DFT results

Crystal; Space group; System; Functional; V/N [Å^3/atom]; experiment
monoclinic BiO₂; C2/c, No. 15; [001] axis strained uniaxially by +2%; HISS; 14; unstrained BiO2 (C2/c): volume 13.98 Å³/atom (diffraction)
rhombohedral Ga₂Al₃P₃As₂; R3m, No. 160; (0001) biaxial strain, ε = -0.5%; MACE-MPA-0 (machine-learned potential); 22; -
K2Mg3SnP4; C222; -; PBEsol; 25; -
trigonal Sc₂O₂Se; P3̄m1, No. 164; -; AM05; 14; -